* SnAsSe3, sheet, +4.8% uniaxial strain in its plane, at right angles to a shortest lattice vector: HSE03 (remark: doubtful: the k-points may have missed a band edge, or a crossing of bands) electron affinity 4.5 eV
* Cd4S3Te (P3m1): DFT (r2SCAN) shear modulus (Hill average) 16.03 GPa, Young's modulus (Hill average) 43.79 GPa, elastic constant C11 77.57 GPa, elastic constant C12 45.57 GPa, elastic constant C13 38.98 GPa
* Sr3O2S (P-3m1): DFT-PBEsol volume 20 Å³ per atom
* NbPO5 (P4/nmm), started as P4/n: DFT-PBEsol energy relative to the Pnma structure 19.10 meV/atom
* SiC3 (Pmm2), at 8 GPa: DFT (LDA) (remark: doubtful: it relaxed to a cell whose proportions differ from the given one's by over 8%) volume 9 Å³ per atom
* Zr3N2 (R-3c): PET-OMat-S (machine-learned potential) volume 15 Å³ per atom
* MoReS2Te2 (Pm): PBE+D3(BJ) lattice constant a 5.790 Å, lattice constant b 3.242 Å, lattice constant c 13.30 Å, density 8.022 g/cm³, mean distance to the nearest neighbour 2.491 Å, β of the conventional cell 93.87 °
* Y3Sc2InN6 (Cm), +2% biaxial strain in the (001) plane, other dimensions held: DFT-PBEsol energy relative to the unstrained cell 13.24 meV/atom, mean in-plane stress, positive in tension 7.998 GPa
* GeTiO4 (P63mc): DFT (r2SCAN) energy of formation -2.5 eV per atom
* cotunnite-type SrH2 (Pnma): DFT-PBEsol calculated smallest direct gap 3.659 eV
* H4SnN2F2 (C2/m), +2.25% shear strain between [001] and [010]: GLLB-SC mean electron mass 0.47 electron masses
* NbMoS3Se (P3m1): DFT (LDA) volume 18 Å³ per atom
* Sc2GaAlO6 (P-6m2), -3.6% biaxial strain in the (11-20) plane: DFT-PBEsol volume 10 Å³ per atom
* Ta6CN2 (P312), -1.6% biaxial strain in the (10-10) plane: PET-OMAD-S (machine-learned potential) energy relative to the unstrained cell 10.01 meV/atom, mean in-plane stress, positive in tension -7.865 GPa
* MgZn3O4 (P3m1), +1% biaxial strain in the (0001) plane: DFT-PBEsol lattice constant a 3.284 Å, lattice constant c 10.25 Å, density 4.933 g/cm³, mean distance to the nearest neighbour 1.981 Å, shortest distance from Mg to its first shell of neighbours 1.971 Å, longest distance from Mg to its first shell of neighbours 1.990 Å
* KScZr2O6 (Pmm2), at 3 GPa: DFT-PBEsol volume 14 Å³ per atom
* MnSe (R-3m), -2% biaxial strain in the (11-20) plane: DFT-PBEsol highest zone-centre vibration of the computed cell 184.0 cm⁻¹, largest spin moment on one atom 4.002 μB, energy relative to the unstrained cell 6.555 meV/atom, mean in-plane stress, positive in tension -2.889 GPa
* Co3Ni3Cd2N2 (Pmmm): DFT (r2SCAN) density of states within about 0.2 eV of the Fermi level 0.462 states/eV per atom, spin polarisation near the Fermi level -52.05 %, largest spin moment on one atom 1.355 μB
* RbLuF4 (R-3m): PET-MAD-S 1.6 (machine-learned potential) (remark: without LO-TO splitting) top optical phonon 468 cm⁻¹
* In2BSb3 (P-3m1): DFT (r2SCAN) volume 24 Å³ per atom
* ZrTi3Si4 (Pm): r2SCAN+SOC calculated band gap 0.0 eV
* tetragonal ZrOS, -0.75% biaxial strain in the (001) plane: DFT-PBE calculated band gap 0.7 eV
* BaSrNb2O6 (P4/mmm): RPBE density of states within about 0.2 eV of the Fermi level 0.246 states/eV per atom
* Cd6Se5Te (P3m1): DFT (LDA) volume 28 Å³ per atom
* Cu2SeTe (P-6m2): PET-OMAD-S (machine-learned potential) (remark: without LO-TO splitting) top optical phonon 186 cm⁻¹
* CrBr2 (C2/m), at 3 GPa: r2SCAN+rVV10 (remark: not the ground state) largest spin moment on one atom 3.551 μB
* Ga2NCl (P-6m2): DFT (LDA) hole mass (harmonic mean over directions) 1.373 m_e
* CuAu-ordered CuInTe2: B3PW91 calculated smallest direct gap 0.698 eV [measured: CuInTe2 (I-42d): band gap = 1.06 eV]
* FeNiCdZn (Pmm2): DFT-PBE energy of formation 0.2 eV per atom
* cotunnite HfO2, at 1.5 GPa: DFT-PBE volume 10 Å³ per atom [measured: HfO2 (P21/c) at ambient pressure: volume = 11.53 Å³/atom (diffraction)]
* TlSrHg2 (Fm-3m): PET-OMAD-S (machine-learned potential) lowest optical phonon at the zone centre (negative if imaginary) 59.58 cm⁻¹
* YInAl2N4 (Pmmm): DFT-PBEsol volume 11 Å³ per atom